Relaxed structures from a DFT study of interstitial Pd in InSe (R3m)

They can include metastable forms and reference structures, such as a clean host or a free molecule. Learned potentials proposed many of the starting structures, and made any amorphous part.

A periodic cell (In24PdSe24, charge +2), relaxed in r2SCAN+rVV10:
49
Lattice="-8.0384 2.3205 -8.4174 -2.0096 -8.1217 -8.4174 -10.048 1.1602 8.4174" pbc="T T T"
In -10.06 -5.814 -14.074
Se -10.039 -3.494 -12.798
Se -10.037 -5.789 -9.726
Se -6.045 -5.838 -9.713
Se -12.059 -2.288 -9.742
Se -8.063 -2.328 -9.727
In -16.082 -4.61 -8.456
In -12.021 -4.59 -8.45
In -8.037 -4.642 -8.444
In -10.067 -1.152 -8.438
In -16.078 -4.626 -5.664
In -14.086 -1.173 -5.661
In -8.046 -4.656 -5.649
In -4.036 -4.727 -5.603
In -12.029 -4.607 -5.649
In -10.071 -1.158 -5.64
In -6.103 -1.127 -5.603
In -12.07 2.266 -5.648
Se -14.057 -5.779 -4.402
Se -10.052 -5.813 -4.372
Se -6.05 -5.846 -4.376
Se -16.085 -2.326 -4.365
Se -12.077 -2.307 -4.356
Se -8.061 -2.341 -4.369
Se -4.02 -2.324 -4.407
Se -14.075 1.128 -4.357
Se -10.045 1.153 -4.364
Se -6.02 1.176 -4.374
Se -12.048 -4.653 -1.317
Se -8.044 -4.633 -1.34
Se -14.059 -1.153 -1.27
Se -10.021 -1.164 -1.3
Se -6.023 -1.179 -1.326
Se -2.009 -1.168 -1.311
Se -16.072 2.341 -1.316
Se -12.038 2.37 -1.293
In -14.069 -3.564 -0.082
In -16.153 0.044 -0.082
In -11.984 0.057 -0.082
In -10.039 -3.491 -0.036
In -6.043 -3.49 -0.041
In -4.028 -0.053 -0.024
In -8.005 0.012 -0.041
Pd -14.081 -1.171 1.363
In -10.042 -3.495 2.752
In -11.984 0.031 2.805
In -8.004 -0.001 2.758
Se -10.021 -1.176 4.027
In -10.057 1.151 8.388

A periodic cell (In24PdSe24, charge +4), relaxed in r2SCAN+rVV10 with forces of up to 0.17 eV/Å left:
49
Lattice="-8.0384 2.3205 -8.4174 -2.0096 -8.1217 -8.4174 -10.048 1.1602 8.4174" pbc="T T T"
In -10.056 -5.848 -14.046
Se -10.025 -3.517 -12.812
Se -6.066 -5.855 -9.748
Se -10.053 -5.779 -9.729
Se -12.059 -2.307 -9.742
Se -8.061 -2.337 -9.716
In -8.038 -4.658 -8.458
In -4.062 -4.748 -8.528
In -10.075 -1.16 -8.458
In -16.074 -4.614 -8.448
In -12.034 -4.594 -8.446
In -8.027 -4.681 -5.661
In -16.055 -4.643 -5.655
In -14.054 -1.164 -5.654
In -12.044 2.252 -5.654
In -4.05 -4.759 -5.576
In -12.02 -4.613 -5.644
In -10.064 -1.191 -5.635
In -6.115 -1.114 -5.567
Se -4.002 -2.335 -4.484
Se -6.053 -5.877 -4.366
Se -14.035 -5.767 -4.364
Se -10.031 -5.799 -4.369
Se -8.051 -2.375 -4.378
Se -16.088 -2.327 -4.409
Se -12.06 -2.325 -4.351
Se -14.072 1.144 -4.379
Se -10.03 1.114 -4.361
Se -6.001 1.183 -4.35
Se -12.052 -4.651 -1.306
Se -8.062 -4.621 -1.29
Se -6.049 -1.153 -1.308
Se -1.996 -1.176 -1.318
Se -10.037 -1.134 -1.285
Se -16.07 2.365 -1.317
Se -12.043 2.404 -1.328
Se -14.077 -1.153 -1.199
In -6.027 -3.474 -0.05
In -16.175 0.068 -0.096
In -12.003 0.111 -0.117
In -10.065 -3.463 -0.047
In -4.019 -0.053 -0.036
In -8.018 0.038 -0.042
Pd -14.087 -1.179 1.363
In -10.047 -3.481 2.761
In -8.002 0.021 2.773
In -11.976 0.069 2.828
Se -10.016 -1.166 4.018
In -10.068 1.146 8.37

A periodic cell (In24PdSe24), relaxed in r2SCAN+rVV10 with forces of up to 0.11 eV/Å left:
49
Lattice="-8.0384 2.3205 -8.4174 -2.0096 -8.1217 -8.4174 -10.048 1.1602 8.4174" pbc="T T T"
In -10.03 -5.792 -14.082
Se -10.027 -3.488 -12.775
Se -6.051 -5.806 -9.751
Se -8.068 -2.336 -9.764
Se -10.057 -5.802 -9.708
Se -12.056 -2.313 -9.723
In -4.022 -4.72 -8.465
In -8.036 -4.635 -8.45
In -6.103 -1.142 -8.472
In -16.074 -4.653 -8.443
In -12.075 -4.637 -8.449
In -10.042 -1.169 -8.439
In -16.071 -4.656 -5.658
In -12.063 -4.639 -5.66
In -8.026 -4.634 -5.663
In -14.062 -1.158 -5.664
In -4.029 -4.727 -5.629
In -10.044 -1.167 -5.647
In -6.093 -1.141 -5.633
Se -14.06 -5.783 -4.356
Se -10.044 -5.804 -4.401
Se -16.075 -2.323 -4.398
Se -12.061 -2.321 -4.376
Se -14.054 1.155 -4.38
Se -10.031 1.166 -4.392
Se -6.022 1.166 -4.367
Se -6.054 -5.807 -4.342
Se -8.05 -2.335 -4.346
Se -3.996 -2.324 -4.346
Se -12.044 -4.649 -1.331
Se -8.047 -4.643 -1.287
Se -14.064 -1.16 -1.336
Se -10.042 -1.168 -1.323
Se -6.02 -1.162 -1.305
Se -2.011 -1.164 -1.293
Se -16.065 2.327 -1.326
Se -12.063 2.34 -1.337
In -10.062 -3.476 -0.026
In -6.028 -3.481 -0.03
In -12.01 0.042 -0.047
In -8.04 -0.01 -0.032
In -4.019 0.01 -0.025
Pd -14.107 -1.192 1.38
In -10.056 -3.472 2.758
In -11.996 0.036 2.77
In -8.031 -0.011 2.757
In -4.013 0.012 2.765
Se -10.028 -1.164 4.056
In -10.034 1.158 8.38

A periodic cell (In24PdSe24, charge +1, atomic moments summing to 0.7 μB), relaxed in r2SCAN+rVV10 with forces of up to 0.11 eV/Å left:
49
Lattice="-8.0384 2.3205 -8.4174 -2.0096 -8.1217 -8.4174 -10.048 1.1602 8.4174" pbc="T T T"
In -10.049 -5.806 -14.076
Se -10.033 -3.492 -12.786
Se -10.046 -5.796 -9.718
Se -6.047 -5.824 -9.727
Se -12.058 -2.301 -9.735
Se -8.062 -2.333 -9.741
In -4.02 -4.725 -8.479
In -16.081 -4.624 -8.453
In -6.108 -1.121 -8.479
In -12.044 -4.611 -8.45
In -8.037 -4.639 -8.444
In -10.056 -1.162 -8.439
In -16.077 -4.638 -5.663
In -12.046 -4.62 -5.656
In -8.04 -4.649 -5.654
In -14.078 -1.169 -5.662
In -4.029 -4.731 -5.624
In -10.058 -1.165 -5.646
In -6.104 -1.127 -5.626
Se -14.06 -5.78 -4.378
Se -10.05 -5.809 -4.382
Se -6.048 -5.83 -4.366
Se -16.083 -2.326 -4.376
Se -12.069 -2.313 -4.365
Se -8.055 -2.341 -4.36
Se -4.018 -2.326 -4.396
Se -14.068 1.138 -4.367
Se -10.041 1.155 -4.376
Se -6.02 1.172 -4.368
Se -12.044 -4.649 -1.323
Se -8.046 -4.634 -1.32
Se -14.064 -1.155 -1.286
Se -10.03 -1.164 -1.315
Se -6.023 -1.173 -1.317
Se -2.008 -1.168 -1.303
Se -16.07 2.336 -1.322
Se -12.051 2.356 -1.311
In -11.986 0.053 -0.059
In -10.049 -3.481 -0.032
In -6.037 -3.488 -0.036
In -8.02 0.001 -0.037
In -4.023 -0.028 -0.026
Pd -14.074 -1.169 1.364
In -10.049 -3.484 2.756
In -11.986 0.035 2.792
In -8.019 -0.006 2.758
In -4.026 -0.029 2.765
Se -10.022 -1.172 4.045
In -10.046 1.156 8.386

A periodic cell (In24PdSe24, charge +3, atomic moments summing to 0.7 μB), relaxed in r2SCAN+rVV10 with forces of up to 0.11 eV/Å left:
49
Lattice="-8.0384 2.3205 -8.4174 -2.0096 -8.1217 -8.4174 -10.048 1.1602 8.4174" pbc="T T T"
In -10.061 -5.823 -14.06
Se -10.034 -3.502 -12.802
Se -10.041 -5.787 -9.728
Se -6.051 -5.842 -9.727
Se -12.056 -2.301 -9.737
Se -8.058 -2.332 -9.72
In -4.037 -4.732 -8.507
In -16.076 -4.614 -8.457
In -12.026 -4.6 -8.451
In -8.037 -4.649 -8.45
In -10.067 -1.158 -8.449
In -8.042 -4.667 -5.651
In -16.07 -4.635 -5.662
In -14.075 -1.172 -5.655
In -4.042 -4.739 -5.594
In -12.028 -4.612 -5.649
In -10.068 -1.167 -5.637
In -6.109 -1.122 -5.594
In -12.066 2.267 -5.647
Se -6.052 -5.854 -4.369
Se -14.049 -5.774 -4.383
Se -10.045 -5.807 -4.371
Se -8.058 -2.353 -4.376
Se -16.09 -2.329 -4.383
Se -12.066 -2.317 -4.358
Se -4.017 -2.33 -4.438
Se -14.078 1.135 -4.368
Se -10.041 1.141 -4.364
Se -6.016 1.178 -4.367
Se -12.047 -4.651 -1.311
Se -8.05 -4.628 -1.318
Se -6.031 -1.169 -1.315
Se -2.004 -1.171 -1.311
Se -10.027 -1.149 -1.296
Se -16.07 2.351 -1.318
Se -12.038 2.377 -1.31
Se -14.066 -1.156 -1.245
In -16.154 0.053 -0.089
In -11.993 0.075 -0.095
In -10.049 -3.477 -0.044
In -6.035 -3.485 -0.043
In -8.009 0.021 -0.045
In -4.023 -0.047 -0.028
Pd -14.072 -1.168 1.365
In -10.045 -3.488 2.758
In -11.987 0.048 2.821
In -8.007 0.008 2.765
Se -10.02 -1.171 4.024
In -10.06 1.149 8.376

A periodic cell (In24PdSe24, charge +1, atomic moments summing to 0.7 μB), relaxed in r2SCAN+rVV10:
49
Lattice="-8.0384 2.3205 -8.4174 -2.0096 -8.1217 -8.4174 -10.048 1.1602 8.4174" pbc="T T T"
In -9.952 -5.76 -14.049
Se -9.996 -3.448 -12.813
Se -10.008 -5.789 -9.733
Se -5.984 -5.775 -9.746
Se -12.031 -2.325 -9.736
Se -7.993 -2.313 -9.741
In -12.029 -4.652 -8.46
In -16.016 -4.624 -8.458
In -8.001 -4.632 -8.458
In -10.015 -1.21 -8.502
Pd -10.022 1.175 -7.056
In -12.022 -4.653 -5.671
In -16.015 -4.624 -5.667
In -8.006 -4.634 -5.67
In -3.974 -4.621 -5.676
In -5.98 -1.153 -5.682
In -14.026 -1.149 -5.673
In -10.014 -1.206 -5.622
Se -14.022 -5.804 -4.387
Se -10.005 -5.789 -4.389
Se -5.98 -5.771 -4.391
Se -16.029 -2.307 -4.394
Se -12.032 -2.332 -4.39
Se -7.98 -2.317 -4.394
Se -3.978 -2.31 -4.394
Se -14.046 1.162 -4.387
Se -5.96 1.161 -4.396
Se -10.007 1.175 -4.349
Se -1.969 -1.146 -1.352
Se -12.01 -4.606 -1.315
Se -7.997 -4.626 -1.318
Se -14.028 -1.15 -1.333
Se -6.013 -1.154 -1.327
Se -10.014 -1.14 -1.327
Se -16.011 2.327 -1.321
Se -12.017 2.319 -1.327
In -11.959 -6.92 -0.094
In -4.041 0.044 -0.096
In -14.028 -3.459 -0.044
In -9.993 -3.452 -0.04
In -5.995 -3.469 -0.042
In -16.029 0.004 -0.05
In -12.025 0.004 -0.049
In -8.018 0.014 -0.041
In -12.025 0.008 2.739
In -8.014 0.02 2.748
In -9.991 -3.45 2.751
In -4.044 0.045 2.785
Se -10.012 -1.138 4.03

A periodic cell (In24PdSe24), relaxed in r2SCAN+rVV10:
49
Lattice="-8.0384 2.3205 -8.4174 -2.0096 -8.1217 -8.4174 -10.048 1.1602 8.4174" pbc="T T T"
In -10.048 -5.835 -14.09
Se -10.059 -3.511 -12.824
Se -8.048 -2.346 -10.047
Se -10.074 -5.845 -9.736
Se -6.026 -5.832 -9.726
Se -12.096 -2.357 -9.731
In -8.05 -4.631 -8.586
In -10.041 -1.204 -8.588
In -16.065 -4.687 -8.43
In -12.06 -4.668 -8.436
Pd -8.048 -2.324 -7.263
In -16.074 -4.708 -5.654
In -12.053 -4.673 -5.654
In -4.034 -4.662 -5.67
In -14.055 -1.182 -5.674
In -8.042 -4.471 -5.576
In -9.888 -1.277 -5.565
In -6.213 -1.281 -5.543
Se -14.055 -5.824 -4.36
Se -10.02 -5.82 -4.416
Se -6.048 -5.814 -4.418
Se -16.066 -2.361 -4.419
Se -12.037 -2.34 -4.421
Se -4.047 -2.341 -4.41
Se -14.076 1.124 -4.379
Se -10.047 1.12 -4.42
Se -6.039 1.116 -4.397
Se -8.054 -2.356 -3.9
Se -12.068 -4.656 -1.32
Se -8.054 -4.69 -1.276
Se -14.053 -1.174 -1.302
Se -10.078 -1.175 -1.284
Se -6.016 -1.178 -1.309
Se -2.025 -1.162 -1.301
Se -16.075 2.33 -1.329
Se -12.052 2.309 -1.32
In -16.115 -0.017 -0.161
In -14.069 -3.497 -0.03
In -10.067 -3.507 -0.032
In -6.05 -3.495 -0.034
In -12.067 0.011 -0.015
In -8.04 -0.039 -0.039
In -4.036 -0.021 -0.007
In -10.053 -3.507 2.75
In -8.024 -0.02 2.741
In -12.09 -0.002 2.759
In -4.04 -0.028 2.768
Se -10.054 -1.168 3.994
In -10.049 1.149 8.382

A periodic cell (In24PdSe24, charge +1, atomic moments summing to 0.7 μB), relaxed in r2SCAN+rVV10 with forces of up to 0.18 eV/Å left:
49
Lattice="-8.0384 2.3205 -8.4174 -2.0096 -8.1217 -8.4174 -10.048 1.1602 8.4174" pbc="T T T"
In -10.082 -5.811 -14.047
Se -10.094 -3.497 -12.768
Se -10.095 -5.802 -9.712
Se -6.07 -5.792 -9.708
Se -12.079 -2.326 -9.701
Se -8.073 -2.33 -9.71
In -16.119 -4.699 -8.481
In -12.095 -4.645 -8.425
In -8.088 -4.648 -8.439
In -4.078 -4.639 -8.415
In -10.069 -1.156 -8.433
In -6.076 -1.184 -8.416
Pd -16.14 -2.334 -7.074
In -8.082 -4.648 -5.652
In -16.113 -4.682 -5.586
In -12.093 -4.648 -5.64
In -4.065 -4.64 -5.627
In -10.064 -1.161 -5.644
In -6.067 -1.183 -5.627
In -14.063 -1.142 -5.603
Se -14.09 -5.816 -4.359
Se -10.083 -5.803 -4.362
Se -6.073 -5.798 -4.36
Se -12.07 -2.327 -4.371
Se -8.074 -2.339 -4.357
Se -4.049 -2.327 -4.353
Se -6.069 1.14 -4.352
Se -14.089 1.174 -4.376
Se -10.083 1.153 -4.365
Se -16.095 -2.32 -4.28
Se -8.073 -4.642 -1.361
Se -12.124 -4.65 -1.282
Se -14.111 -1.165 -1.277
Se -10.087 -1.152 -1.287
Se -2.04 -1.159 -1.285
Se -6.064 -1.132 -1.29
Se -16.131 2.295 -1.283
Se -12.088 2.306 -1.288
In -10.138 -3.462 -0.06
In -6.031 -3.45 -0.069
In -12.102 -0.009 -0.005
In -8.081 0.009 -0.011
In -4.042 0.013 -0.018
In -0.039 -0.005 0
In -10.114 -3.474 2.837
In -12.1 -0.011 2.78
In -8.073 0.005 2.775
In -4.038 0.015 2.773
Se -10.076 -1.152 4.056

A periodic cell (In24PdSe24, charge +1, atomic moments summing to 0.7 μB), relaxed in r2SCAN+rVV10 with forces of up to 0.23 eV/Å left:
49
Lattice="-8.0384 2.3205 -8.4174 -2.0096 -8.1217 -8.4174 -10.048 1.1602 8.4174" pbc="T T T"
In -10.019 -5.812 -14.144
Se -9.993 -3.503 -12.848
Se -10.042 -5.825 -9.779
Se -5.973 -5.818 -9.815
Se -12.045 -2.34 -9.767
Se -8.024 -2.322 -9.784
In -16.075 -4.66 -8.509
In -12.043 -4.655 -8.488
In -8.062 -4.632 -8.545
In -10.039 -1.19 -8.488
Pd -5.943 -5.84 -7.064
In -16.059 -4.657 -5.723
In -12.05 -4.649 -5.7
In -8.073 -4.628 -5.67
In -3.934 -4.631 -5.656
In -14.038 -1.208 -5.706
In -10.027 -1.173 -5.702
In -5.994 -1.166 -5.721
In -12.032 2.243 -5.648
Se -14.053 -5.813 -4.429
Se -10.043 -5.829 -4.432
Se -6.026 -5.807 -4.37
Se -16.05 -2.349 -4.431
Se -12.021 -2.337 -4.42
Se -7.998 -2.319 -4.436
Se -3.974 -2.319 -4.445
Se -14.042 1.115 -4.428
Se -9.999 1.147 -4.424
Se -6.005 1.147 -4.441
Se -8.014 -4.664 -1.367
Se -12.014 -4.647 -1.374
Se -10.028 -1.172 -1.36
Se -6.031 -1.189 -1.351
Se -1.986 -1.197 -1.361
Se -14.042 -1.139 -1.357
Se -16.071 2.307 -1.368
Se -12.04 2.328 -1.356
In -13.98 -3.45 -0.129
In -10.013 -3.489 -0.089
In -6.021 -3.515 -0.076
In -4.004 -0.078 -0.128
In -16.069 -0.003 -0.088
In -12.022 0.01 -0.087
In -8.033 -0.014 -0.075
In -10.001 -3.489 2.704
In -12.006 0.005 2.701
In -8.004 -0.024 2.711
Se -10.012 -1.175 3.984
In -10.036 1.156 8.323

A periodic cell (In64PdSe64), relaxed in r2SCAN+rVV10 with forces of up to 0.10 eV/Å left:
129
Lattice="-16.0767 0 0 -8.0384 -13.9229 0 -8.0384 -4.641 16.8348" pbc="T T T"
In -24.114 -13.921 2.761
In -20.096 -13.92 2.76
In -16.075 -13.921 2.761
In -12.058 -13.922 2.761
In -22.104 -10.443 2.761
In -18.087 -10.443 2.76
In -14.066 -10.442 2.762
In -10.047 -10.44 2.762
In -20.095 -6.96 2.761
In -16.076 -6.961 2.762
In -12.056 -6.96 2.759
In -8.04 -6.961 2.763
In -18.086 -3.481 2.761
In -14.065 -3.481 2.762
In -10.048 -3.482 2.762
In -6.027 -3.48 2.762
Se -20.095 -11.602 4.033
Se -16.077 -11.602 4.031
Se -12.056 -11.602 4.032
Se -8.037 -11.602 4.032
Se -18.086 -8.123 4.029
Se -14.063 -8.121 4.034
Se -10.049 -8.121 4.036
Se -6.028 -8.123 4.029
Se -16.075 -4.641 4.032
Se -12.056 -4.643 4.035
Se -8.037 -4.641 4.032
Se -4.018 -4.642 4.033
Se -14.065 -1.16 4.03
Se -10.047 -1.16 4.027
Se -6.028 -1.161 4.032
Se -2.008 -1.16 4.03
Se -24.124 -13.93 7.124
Se -20.108 -13.927 7.13
Se -16.081 -13.925 7.124
Se -12.066 -13.924 7.13
Se -10.036 -10.452 7.103
Se -22.116 -10.444 7.129
Se -18.097 -10.449 7.133
Se -14.093 -10.449 7.1
Se -20.108 -6.963 7.124
Se -16.096 -6.983 7.103
Se -12.061 -6.967 7.077
Se -8.038 -6.978 7.104
Se -18.093 -3.489 7.129
Se -14.071 -3.467 7.102
Se -10.065 -3.467 7.103
Se -6.041 -3.485 7.131
In -22.118 -12.766 8.396
In -18.093 -12.772 8.396
In -14.076 -12.758 8.395
In -10.052 -12.762 8.395
In -12.064 -9.361 8.376
In -20.106 -9.281 8.396
In -16.082 -9.288 8.399
In -8.048 -9.282 8.398
In -18.092 -5.813 8.395
In -14.136 -5.772 8.371
In -10.002 -5.768 8.377
In -6.043 -5.81 8.395
In -16.08 -2.326 8.395
In -12.067 -2.326 8.398
In -8.055 -2.322 8.394
In -4.026 -2.324 8.396
Pd -12.097 -6.988 9.8
In -28.138 -16.246 11.182
In -24.114 -16.248 11.18
In -20.102 -16.249 11.179
In -16.09 -16.245 11.179
In -26.125 -12.762 11.18
In -22.114 -12.766 11.18
In -18.09 -12.77 11.179
In -14.076 -12.759 11.182
In -12.06 -9.36 11.209
In -24.125 -9.282 11.179
In -20.104 -9.28 11.179
In -16.082 -9.285 11.181
In -22.112 -5.81 11.18
In -18.085 -5.812 11.181
In -14.137 -5.771 11.203
In -9.997 -5.769 11.197
Se -20.102 -13.927 12.446
Se -12.062 -13.922 12.447
Se -22.112 -10.444 12.446
Se -18.096 -10.448 12.444
Se -18.087 -3.489 12.446
Se -6.038 -3.485 12.445
Se -24.12 -13.93 12.453
Se -16.08 -13.928 12.453
Se -10.032 -10.456 12.477
Se -14.089 -10.449 12.476
Se -20.099 -6.963 12.452
Se -16.094 -6.982 12.479
Se -12.058 -6.961 12.503
Se -8.032 -6.975 12.469
Se -14.067 -3.468 12.474
Se -10.059 -3.468 12.472
Se -28.136 -16.244 15.54
Se -24.117 -16.244 15.543
Se -20.098 -16.244 15.542
Se -16.078 -16.244 15.543
Se -26.127 -12.764 15.543
Se -22.108 -12.764 15.544
Se -18.088 -12.764 15.543
Se -14.068 -12.765 15.546
Se -24.116 -9.283 15.543
Se -20.098 -9.282 15.542
Se -16.079 -9.283 15.544
Se -12.059 -9.28 15.54
Se -22.107 -5.801 15.543
Se -18.088 -5.801 15.545
Se -14.066 -5.804 15.539
Se -10.052 -5.803 15.541
In -26.127 -15.084 16.812
In -22.106 -15.084 16.813
In -18.087 -15.084 16.812
In -14.066 -15.086 16.813
In -24.117 -11.603 16.813
In -20.096 -11.602 16.811
In -16.079 -11.603 16.813
In -12.057 -11.601 16.812
In -22.106 -8.121 16.813
In -18.088 -8.122 16.813
In -14.069 -8.122 16.813
In -10.048 -8.123 16.812
In -20.098 -4.639 16.812
In -16.075 -4.641 16.811
In -12.059 -4.64 16.812
In -8.04 -4.641 16.812

A periodic cell (In64PdSe64, charge +1, atomic moments summing to 0.7 μB), relaxed in r2SCAN+rVV10:
129
Lattice="-16.0767 0 0 -8.0384 -13.9229 0 -8.0384 -4.641 16.8348" pbc="T T T"
In -24.116 -13.923 2.764
In -20.096 -13.92 2.762
In -16.072 -13.922 2.764
In -12.058 -13.922 2.767
In -22.104 -10.444 2.763
In -18.087 -10.442 2.763
In -14.065 -10.443 2.764
In -10.048 -10.442 2.764
In -20.093 -6.957 2.763
In -16.077 -6.959 2.763
In -12.055 -6.961 2.753
In -8.039 -6.959 2.764
In -18.087 -3.481 2.767
In -14.067 -3.481 2.764
In -10.047 -3.482 2.764
In -6.028 -3.479 2.767
Se -20.095 -11.602 4.037
Se -16.076 -11.601 4.034
Se -12.057 -11.601 4.037
Se -8.039 -11.602 4.034
Se -18.085 -8.121 4.034
Se -14.062 -8.118 4.034
Se -10.052 -8.119 4.037
Se -6.028 -8.121 4.03
Se -16.075 -4.641 4.036
Se -12.057 -4.647 4.036
Se -8.038 -4.641 4.036
Se -4.019 -4.639 4.037
Se -14.067 -1.161 4.033
Se -10.047 -1.161 4.03
Se -6.028 -1.16 4.037
Se -2.01 -1.16 4.034
Se -24.113 -13.918 7.107
Se -20.098 -13.92 7.118
Se -16.084 -13.919 7.108
Se -12.061 -13.923 7.118
Se -14.089 -10.457 7.114
Se -10.03 -10.457 7.114
Se -22.107 -10.441 7.118
Se -18.089 -10.44 7.12
Se -20.098 -6.965 7.107
Se -16.104 -6.969 7.113
Se -12.057 -6.958 7.125
Se -8.017 -6.967 7.114
Se -18.091 -3.479 7.118
Se -14.074 -3.453 7.114
Se -10.046 -3.452 7.111
Se -6.03 -3.478 7.121
In -24.135 -16.225 8.392
In -20.098 -16.23 8.395
In -16.064 -16.225 8.393
In -26.121 -12.784 8.392
In -22.109 -12.761 8.392
In -18.088 -12.761 8.392
In -14.076 -12.784 8.393
In -12.059 -9.369 8.352
In -24.107 -9.284 8.396
In -20.099 -9.279 8.392
In -16.087 -9.285 8.397
In -22.085 -5.794 8.394
In -18.111 -5.794 8.393
In -14.146 -5.755 8.352
In -9.972 -5.751 8.354
In -4.021 -2.318 8.394
Pd -12.062 -6.964 9.788
In -28.135 -16.241 11.183
In -24.132 -16.226 11.18
In -20.097 -16.229 11.179
In -16.064 -16.225 11.182
In -26.12 -12.783 11.18
In -22.108 -12.761 11.18
In -18.087 -12.763 11.18
In -14.075 -12.783 11.182
In -12.061 -9.37 11.224
In -24.105 -9.286 11.18
In -20.098 -9.279 11.181
In -16.087 -9.286 11.181
In -22.086 -5.796 11.182
In -18.11 -5.794 11.181
In -14.146 -5.757 11.223
In -9.973 -5.757 11.223
Se -24.112 -13.92 12.466
Se -20.098 -13.919 12.456
Se -16.083 -13.918 12.467
Se -12.058 -13.922 12.457
Se -14.088 -10.459 12.464
Se -10.03 -10.457 12.46
Se -22.105 -10.442 12.456
Se -18.089 -10.443 12.454
Se -20.097 -6.966 12.467
Se -16.103 -6.969 12.463
Se -12.059 -6.96 12.453
Se -8.016 -6.97 12.464
Se -18.088 -3.479 12.457
Se -14.073 -3.455 12.461
Se -10.046 -3.455 12.462
Se -6.03 -3.479 12.455
Se -28.135 -16.244 15.535
Se -24.114 -16.243 15.54
Se -20.097 -16.245 15.541
Se -16.079 -16.243 15.54
Se -26.124 -12.762 15.541
Se -22.106 -12.763 15.539
Se -18.086 -12.764 15.536
Se -14.069 -12.761 15.543
Se -24.117 -9.281 15.541
Se -20.097 -9.281 15.537
Se -16.077 -9.281 15.54
Se -12.059 -9.277 15.539
Se -22.107 -5.804 15.54
Se -18.087 -5.804 15.543
Se -14.065 -5.804 15.538
Se -10.053 -5.804 15.541
In -26.128 -15.085 16.809
In -22.106 -15.082 16.811
In -18.087 -15.081 16.81
In -14.066 -15.086 16.809
In -24.114 -11.603 16.81
In -20.095 -11.602 16.802
In -16.08 -11.603 16.81
In -12.057 -11.602 16.809
In -22.104 -8.123 16.81
In -18.089 -8.124 16.811
In -14.069 -8.122 16.814
In -10.048 -8.123 16.814
In -20.098 -4.638 16.809
In -16.077 -4.64 16.809
In -12.06 -4.64 16.814
In -8.037 -4.64 16.809

A periodic cell (In64PdSe64), relaxed in r2SCAN+rVV10:
129
Lattice="-16.0767 0 0 -8.0384 -13.9229 0 -8.0384 -4.641 16.8348" pbc="T T T"
In -8.04 -6.983 -0.001
In -16.076 -6.961 2.748
In -24.113 -13.925 2.767
In -20.1 -13.919 2.78
In -16.075 -13.922 2.771
In -12.052 -13.921 2.776
In -14.063 -10.453 2.752
In -22.102 -10.443 2.768
In -18.086 -10.45 2.755
In -10.048 -10.442 2.767
In -20.101 -6.96 2.757
In -12.046 -6.959 2.756
In -8.037 -6.97 2.782
In -18.092 -3.477 2.752
In -14.059 -3.475 2.753
In -10.048 -3.484 2.774
In -6.026 -3.484 2.771
Se -20.092 -11.598 4.044
Se -16.075 -11.598 4.036
Se -12.058 -11.6 4.043
Se -8.038 -11.605 4.037
Se -18.088 -8.126 4.016
Se -14.062 -8.127 4.012
Se -10.053 -8.127 4.046
Se -6.021 -8.126 4.045
Se -16.076 -4.636 4.012
Se -12.063 -4.645 4.038
Se -8.037 -4.644 4.044
Se -4.013 -4.646 4.037
Se -14.07 -1.166 4.044
Se -10.047 -1.162 4.041
Se -6.027 -1.163 4.04
Se -2.005 -1.166 4.041
Se -16.079 -6.961 6.813
Se -24.122 -13.924 7.125
Se -20.1 -13.922 7.131
Se -16.078 -13.929 7.127
Se -12.06 -13.923 7.13
Se -18.105 -10.463 7.125
Se -14.055 -10.465 7.126
Se -22.111 -10.441 7.124
Se -10.053 -10.441 7.13
Se -20.131 -6.961 7.124
Se -12.032 -6.963 7.128
Se -8.043 -6.959 7.136
Se -18.106 -3.452 7.125
Se -14.061 -3.45 7.124
Se -10.046 -3.476 7.128
Se -6.038 -3.476 7.13
In -16.08 -9.253 8.275
In -18.072 -5.811 8.272
In -14.088 -5.805 8.276
In -20.082 -16.235 8.411
In -12.078 -16.234 8.414
In -22.113 -12.759 8.397
In -18.085 -12.777 8.406
In -14.072 -12.78 8.411
In -10.05 -12.761 8.401
In -20.102 -9.282 8.403
In -12.06 -9.28 8.41
In -8.041 -9.283 8.401
In -10.038 -5.785 8.415
In -6.046 -5.787 8.414
In -16.083 -2.317 8.408
In -8.042 -2.317 8.411
Pd -16.078 -6.947 9.593
In -20.095 -16.252 11.193
In -28.135 -16.25 11.197
In -24.118 -16.247 11.188
In -16.077 -16.237 11.199
In -26.126 -12.761 11.189
In -22.107 -12.761 11.185
In -18.076 -12.756 11.188
In -14.075 -12.756 11.194
In -24.115 -9.278 11.189
In -20.096 -9.275 11.183
In -12.064 -9.274 11.19
In -22.096 -5.791 11.196
In -10.058 -5.79 11.197
In -16.078 -9.107 11.272
In -17.938 -5.885 11.28
In -14.219 -5.883 11.283
Se -18.074 -10.428 12.428
Se -14.085 -10.428 12.434
Se -20.078 -6.954 12.436
Se -12.078 -6.951 12.439
Se -18.084 -3.5 12.439
Se -14.072 -3.496 12.437
Se -24.115 -13.924 12.456
Se -20.094 -13.921 12.452
Se -16.077 -13.919 12.47
Se -12.06 -13.922 12.46
Se -22.104 -10.441 12.456
Se -10.051 -10.439 12.456
Se -8.039 -6.956 12.456
Se -10.046 -3.476 12.471
Se -6.032 -3.477 12.471
Se -16.077 -6.964 12.905
Se -28.139 -16.25 15.54
Se -24.117 -16.255 15.532
Se -20.094 -16.251 15.538
Se -16.078 -16.246 15.548
Se -26.129 -12.768 15.538
Se -22.104 -12.768 15.537
Se -18.084 -12.768 15.54
Se -14.072 -12.768 15.542
Se -24.116 -9.284 15.534
Se -20.093 -9.285 15.532
Se -12.065 -9.284 15.531
Se -22.107 -5.801 15.539
Se -10.049 -5.802 15.539
Se -16.08 -9.306 15.572
Se -18.103 -5.799 15.571
Se -14.056 -5.799 15.568
In -28.15 -18.559 16.83
In -26.124 -15.091 16.803
In -22.107 -15.093 16.8
In -18.09 -15.085 16.813
In -14.065 -15.086 16.815
In -24.115 -11.605 16.799
In -20.092 -11.603 16.804
In -12.061 -11.602 16.805
In -22.102 -8.123 16.801
In -18.092 -8.13 16.822
In -14.066 -8.129 16.819
In -10.053 -8.125 16.8
In -16.078 -4.641 16.82
In -12.046 -4.638 16.826
In -8.039 -4.646 16.813
